DFT results

With GGA-PBEsol, we obtain for Ru3 Si2 (space group P-6m2, #187) a formation energy of -0.14 eV/atom.
With r²SCAN, we obtain for O4 S2 Sn2 Ti1 Zr1 (space group I4mm, #107) (remark: doubtful: it includes the strain energy of another functional's geometry) a formation energy of -2.09 eV/atom.
With MACE-MPA-0 (machine-learned potential), we obtain for Cu3 In2 O6 Sc1 (space group P-3m1, #164) a formation energy of -1.69 eV/atom.
With PBE+U, we obtain for Co1 Mg1 Nb1 O4 (space group P4122, #91) a formation energy of -2.48 eV/atom.
Calculations on Co3 Ni3 Ti1 W1 (space group Pmm2, #25) with LDA (remark: doubtful: it includes the strain energy of another functional's geometry) yield a formation energy of -0.27 eV/atom.
When YAl2 (Fd-3m) is measured, the formation enthalpy is -160 kJ/mol (give or take 0.026, at 298 K, by high-temperature Calvet calorimetry). With PET-OMat-S (machine-learned potential), we obtain for YAl2 (space group Fd-3m) a formation energy of -0.55 eV/atom.
With WC, we obtain for ZnPbCl6 (space group R-3) (remark: doubtful: it includes the strain energy of another functional's geometry) a formation energy of -0.78 eV/atom.
Calculations on Mg2 O4 Ru1 (space group Cmce, #64) with revPBE (remark: doubtful: it includes the strain energy of another functional's geometry) yield a formation energy of -1.51 eV/atom.
Experimentally, SrTiO3 (Pm-3m) has a formation enthalpy of -1672.4 kJ/mol (298 K). With LDA, we obtain for strontium titanium trioxide (SrTiO3) (space group P4mm, #99) a formation energy of -3.60 eV/atom.
In experiments on TiAg (P4/nmm), the formation enthalpy is -3.199 kJ/mol, or -0.01658 eV/atom (powder, direct synthesis calorimetry). Calculations on gamma-CuTi-type TiAg with GGA-PBEsol yield a formation energy of -0.08 eV/atom.
With SCAN, we obtain for ZrMoS4 (space group P-6m2) (remark: doubtful: it includes the strain energy of another functional's geometry) a formation energy of -1.19 eV/atom.
Calculations on Hg1 Se2 Sn1 (space group P-6m2, #187) with LDA (remark: doubtful: it includes the strain energy of another functional's geometry) yield a formation energy of -0.07 eV/atom.
When VO2 (II) is measured, the formation enthalpy is -721 kJ/mol (298 K). With GGA-PBEsol, we obtain for vanadium(IV) oxide (VO2) (space group I41/amd, #141) (remark: doubtful: it includes the strain energy of another functional's geometry) a formation energy of -2.39 eV/atom.
With GGA-PBEsol, we obtain for Na1 Nb1 Se3 (space group R3c, #161) a formation energy of -0.71 eV/atom.
Experimentally, Rb2SiF6 (Fm-3m) has a formation enthalpy of -678.4 kcal/mol (298 K). With GGA-PBEsol, we obtain for rubidium silicofluoride (Rb2SiF6) (space group Fm-3m, #225) a formation energy of -3.20 eV/atom.
With MACE-MPA-0 (machine-learned potential), we obtain for Ni2SiAl (space group P4/mmm) a formation energy of -0.51 eV/atom.
With r²SCAN, we obtain for In1 N2 Y1 (space group P21/m, #11) (remark: doubtful: it includes the strain energy of another functional's geometry) a formation energy of -0.98 eV/atom.
Calculations on Au1 Cu1 Pd1 Sn1 (space group Pmm2, #25) with PET-OMat-S (machine-learned potential) yield a formation energy of -0.21 eV/atom.
With GGA-PBEsol, we obtain for Hf2 O8 Si1 Zr1 (space group Pmm2, #25) a formation energy of -3.04 eV/atom.
With r²SCAN, we obtain for Ge4 Mo3 Si4 V1 (space group Imm2, #44) a formation energy of -0.23 eV/atom.
Calculations on Al4 Se3 (space group R-3m, #166) with PET-OMat-S (machine-learned potential) (remark: doubtful: it includes the strain energy of another functional's geometry) yield a formation energy of -0.32 eV/atom.
Calculations on ordered InP0.8As0.2 (space group Imm2, #44) with optB88-vdW (remark: doubtful: it includes the strain energy of another functional's geometry) yield a formation energy of -0.22 eV/atom.
Calculations on Cr1 La2 Mn1 S6 (space group Fm-3m, #225) with MACE-MPA-0 (machine-learned potential) yield a formation energy of -1.20 eV/atom.
With PBE+U, we obtain for Ba1 La1 Mn2 O6 (space group P4/mmm, #123) a formation energy of -2.76 eV/atom.
Calculations on Ag1 Al3 Cu1 (space group P3m1, #156) with PET-OMat-S (machine-learned potential) yield a formation energy of -0.06 eV/atom.
Calculations on Co1 Ge6 Ni1 Ru1 (space group C2/c, #15) with LAK (remark: doubtful: it includes the strain energy of another functional's geometry) yield a formation energy of 0.05 eV/atom.
Experimentally, ZnGeAs2 (I-42d) has a formation enthalpy of -73.2 kJ/mol. With r2SCAN+D3(BJ), we obtain for zinc germanium diarsenide (ZnGeAs2) (space group P-4m2, #115) (remark: doubtful: it includes the strain energy of another functional's geometry) a formation energy of -0.17 eV/atom.
With r2SCAN+rVV10, we obtain for Pd3CoSe2Te2 (space group P3m1) (remark: doubtful: it includes the strain energy of another functional's geometry) a formation energy of -0.23 eV/atom.
With MACE-MPA-0+D3(BJ) (machine-learned potential), we obtain for Ga4AlP5 (space group I-4m2) a formation energy of -0.45 eV/atom.
With r²SCAN, we obtain for Ag1 Al1 As2 Ca1 (space group Pmmm, #47) (remark: doubtful: it includes the strain energy of another functional's geometry) a formation energy of -0.18 eV/atom.
Calculations on Al1 Ba2 Co1 O5 (space group Imma, #74) with PBE+U yield a formation energy of -2.65 eV/atom.
With GGA-PBE, we obtain for Ca1 Ga1 Ni2 Si1 (space group I4mm, #107) a formation energy of -0.54 eV/atom.